Calculated properties

| Compound | Space group | System | Theory | Remark | Result | experimental value |
|---|---|---|---|---|---|---|
| Ni3CoSiGe | P3m1, trigonal | under an applied pressure of 3 GPa | WC | - | density of electronic states g(E) within roughly 0.2 eV on either side of the Fermi level 0.567 states/eV per atom | - |
| Co3Sc6AsP2 | C2, monoclinic | under an applied pressure of 10 GPa | r2SCAN meta-GGA | - | a-axis length 8.238 angstrom; lattice parameter b 9.564 angstrom; unit-cell edge length c 5.103 angstrom; density 5.204 g/cm3; average nearest-neighbor distance 2.474 angstrom; d_min(Sc–first shell) 2.579 angstrom | - |
| scheelite NbLuO4 | - | +1.6% biaxial strain parallel to (001) | SevenNet-l3i5 (machine-learned potential) | - | E_strain 6.111 meV per atom; average of the two in-plane principal stresses (tension taken as positive) 4.856 GPa | - |
| LaFeSe3 | Pnma | spins alternating (110) planes | GGA-PBEsol | - | mean atomic volume 22.0 A^3/atom | - |
| C6H4BrNO | P21/c, monoclinic | under an applied pressure of 6 GPa | rVV10 | - | mean atomic volume 9.5 A^3/atom | C6H4BrNO (P21/c) at ambient pressure: volume 12.52 Å³/atom (290 K, diffraction) |
| CdBa2As2 | Ibam, orthorhombic | - | GGA-PBEsol | - | mean atomic volume 31.8 A^3/atom | CdBa2As2 (Cmc21): volume 32.18 Å³/atom (150 K, diffraction) |
| Pd2FeSe2 | Ibam, orthorhombic | uniaxially strained by -0.8% along [010] | PET-OMat-S (machine-learned potential) | - | E_strain 0.362 meV per atom; applied uniaxial stress (σ > 0 for tension) -0.902 GPa | - |
| Cu3MgS2TeSe | Pm, monoclinic | - | r2SCAN meta-GGA | - | mean bond length between the Cu site and its 4 nearest neighbours 2.364 angstrom | - |
| NiCoTa | Cmcm, orthorhombic | - | HISS | - | mean atomic volume 12.5 A^3/atom | - |
| C11b NbSi2 | I4/mmm | - | DFT-LDA | - | mean atomic volume 14.4 A^3/atom | NbSi2 (P6222): volume 14.60 Å³/atom (diffraction) |
| AlNaSiO4 | C2, monoclinic | - | GGA-PBEsol | - | hole conductivity effective mass (directional harmonic mean) 8.026 m_0; relative energy vs. the I-4 ordering with 100% heteroatomic pairs 39.01 meV per atom | - |
| Zn6AgCuMg | Cm, monoclinic | +1.5% biaxial strain parallel to (010) | r2SCAN meta-GGA | - | calculated band gap 0.00 eV | - |
| PdHf2Cr | Fm-3m, cubic | - | PET-OMat-S (machine-learned potential) | - | bulk modulus 152 GPa | - |
| TlHBr2 | I4/mcm, tetragonal | +3% shear, axes [110] and [001] | GGA-PBEsol | - | calculated band gap 2.06 eV | - |
| YGaO3 | Pm-3m | on the lattice of LaGaO3 | vdW-DF-C09 | - | conduction-band effective mass 0.50 m_0 | - |
| GaInLa | P63/mmc, hexagonal | - | GGA-PBEsol | - | formation enthalpy -0.58 eV per atom | - |
| LiRu3Y2 | R-3m, rhombohedral | - | PET-OMat-S (machine-learned potential) | - | mean atomic volume 17.9 A^3/atom | - |
| α-CO | - | - | r²SCAN50 | - | calculated band gap 11.56 eV | - |
| NiCrW | Imma, orthorhombic | +2% biaxial strain parallel to (010) | optPBE-vdW | - | mean atomic volume 13.0 A^3/atom | - |
| Ga2Nb4BC | P-31m, trigonal | - | GGA-PBEsol | - | formation enthalpy -0.59 eV per atom | - |
| Pb3SnZn2Rh8Fe2 | I4/mmm, tetragonal | uniaxially strained by +1.6% along [001] | HSE12s | doubtful: the run may have ended in a false, metastable or unconverged electronic or spin state | density of electronic states g(E) within roughly 0.4 eV on either side of the Fermi level 0.293 states/eV per atom; spin polarisation in the vicinity of the Fermi level -27.03 %; maximum local spin moment 3.806 Bohr magnetons | - |
| Ni7Sn | P-6m2 | -2.4% biaxial strain in the (0001) plane | SCAN+rVV10 | - | density of electronic states g(E) within roughly 0.2 eV on either side of the Fermi level 0.898 states/eV per atom; spin polarisation in the vicinity of the Fermi level -57.76 %; maximum local spin moment 0.773 Bohr magnetons | - |
| SrHOCl | P63mc, hexagonal | +2.25% biaxial strain parallel to (11-20) | HSE06 hybrid DFT | - | mean atomic volume 19.4 A^3/atom | - |
| Rh2CoFe5 | I4/mmm, tetragonal | -1.5% biaxial strain parallel to (001) | HSE06 hybrid DFT | - | net spin moment 2.40 μB/atom | - |
| PtMn3 | Pm-3n, cubic | - | HSE06 hybrid DFT | - | calculated band gap 0.00 eV | PtMn3 (cubic L1_2, Pm-3m): band gap 0 eV (metallic, no gap) |
| InCuAgY | F-43m, cubic | - | GGA-PBEsol | - | mean atomic volume 19.0 A^3/atom | - |
| FeTa7 | I4/mmm, tetragonal | - | HSE12 | - | calculated band gap 0.00 eV | - |
| MgCd5Se4Te2 | P3m1, trigonal | uniaxially strained by +1.6% along [11-20] | PBE0 | - | calculated minimum direct energy gap 1.671 eV | - |
| HfPbSiO5 | C2/c, monoclinic | - | HSE06 hybrid DFT | - | calculated minimum direct energy gap 4.895 eV; hole conductivity effective mass (directional harmonic mean) 1.133 m_0 | - |
| RuTeSe | P2/m, monoclinic | - | PET-OMat-S (machine-learned potential) | - | formation enthalpy -0.30 eV per atom | - |
| Cs2Rb2Mg4Sb3As | I4mm | on the lattice of Cs2K2Mg4Sb3As | DFT-LDA | - | conduction-band effective mass 0.12 m_0 | - |
| K3BrI2 | Imm2, orthorhombic | - | PET-OMat-S (machine-learned potential) | - | mean atomic volume 59.4 A^3/atom | - |